Simulation summary

monoclinic Ge2TeSe4S2 [C2]; DFT-LDA (remark: doubtful: it includes the strain energy of another functional's geometry); formation energy: -0.14 eV per atom
tetragonal Al2SiS [I-42d]; MS2; mean electron effective mass: 0.35 electron masses
rhombohedral BePb3STe3 [R3m]; TASK; hole mass (harmonic mean over directions): 0.411 m_e
tetragonal RhAl2In [I-4m2]; MACE-MPA-0 (machine-learned potential) (remark: without LO-TO splitting); highest zone-center phonon frequency: 271 cm⁻¹
orthorhombic Cs3TaS2Po2 [Fmm2]; r2SCAN meta-GGA; formation energy: -1.17 eV per atom
monoclinic Sn2PtS3Se3 [Cm]; mTASK; hole mass (harmonic mean over directions): 0.693 m_e
tetragonal Li2ZnGeS4 [I-42m]; r²SCAN+SOC; volume: 19.7 Å³ per atom [expt.: Li2ZnGeS4 (Pc): volume 19.84 Å³/atom (296 K, diffraction)]
tetragonal Zr2RhHg [P4/mmm]; DFT-LDA (remark: doubtful: the cell is unstable against strain in DFT); elastic constant C11: 141.4 GPa; elastic constant C12: 160.7 GPa; elastic constant C13: 159.1 GPa; elastic constant C33: 175.9 GPa; elastic constant C44: 33.47 GPa
rhombohedral TiV2TaC4 [R3m]; PET-OMat-S (machine-learned potential); shear modulus (Hill average): 184.8 GPa; Young's modulus (Hill average): 453.0 GPa; elastic constant C11: 515.4 GPa; elastic constant C12: 146.2 GPa; elastic constant C13: 166.7 GPa; elastic constant C33: 485.4 GPa
monoclinic ordered PbCaI0.5Br3.5 [Cm]; PET-OMat-S+D3(BJ) (machine-learned potential); shear modulus (Hill average): 7.37 GPa; Young's modulus (Hill average): 18.80 GPa; Poisson's ratio (Hill average): 0.276
orthorhombic Lu2TiO5 [Cmcm]; HSE06+BSE (remark: doubtful); binding energy of the lowest direct exciton: 0.929 eV; energy of the lowest bright exciton: 3.975 eV; refractive index at 589 nm with excitons: 2.119
orthorhombic Zr7Cr [Cmmm], on the lattice of Ta7Cr; r2SCAN meta-GGA; mean distance to the nearest neighbour: 2.737 Å; mean distance from the Zr site to its first shell of neighbours: 3.013 Å